According to r²SCAN+rVV10, σ-Ta2Al (space group P42/mnm) has a unit cell dimension a of 9.880 Å and a unit-cell parameter c of 5.176 Å. In the lab, it shows a = 9.828, c = 5.232 Å (Nb2Al type).
According to DFT (r2SCAN), antifluorite dilithium telluride (space group Fm-3m) has a volume of 23.0 Å³ per atom. In experiments on it, the volume is 22.93 Å³/atom (diffraction).
According to HSEsol, BiPS4 (space group Ibca) has a calculated band gap of 2.24 eV.
At the PBE0 level, 2H-stannic sulfide shows an isotropic shear modulus of 12.1 GPa, a tensile modulus (isotropic) of 29.6 GPa, a polycrystalline Poisson's ratio ν of 0.223, an elastic stiffness coefficient c11 of 116 GPa, an elastic stiffness coefficient c12 of 29.2 GPa and an elastic stiffness coefficient c13 of 0.9 GPa.
At the vdW-DF2 level, monoclinic disodium hexatitanate (space group C2/m) shows a volume of 12.9 Å³ per atom. Experiment gives it a volume of 12.20 Å³/atom (diffraction).
At the RPBE level, delafossite LaCuO2 shows a unit cell dimension a of 3.896 Å and a unit-cell parameter c of 17.242 Å. When it is measured, a = 3.83, c = 17.1 Å (diffraction).
According to vdW-DF3-opt2, triclinic iron(II) pyroborate (space group P-1) has a unit cell dimension a of 3.097 Å, a cell length b of 6.472 Å, a unit-cell parameter c of 8.862 Å, an interaxial angle alpha of 102.63 °, a unit cell parameter beta of 88.04 ° and a unit cell angle ∠(a, b) of 94.63 °. When Fe2B2O5 (P-1) is measured, a = 3.231, b = 6.157, c = 9.355 Å (single crystal, single-crystal diffraction, on the paper's own axes).
At the DFT (r2SCAN) level, perovskite samarium scandium oxide shows a unit cell dimension a of 5.774 Å, a cell length b of 7.966 Å and a unit-cell parameter c of 5.513 Å. In the lab, it shows a = 5.762, b = 7.967, c = 5.534 Å (diffraction, on the paper's own axes).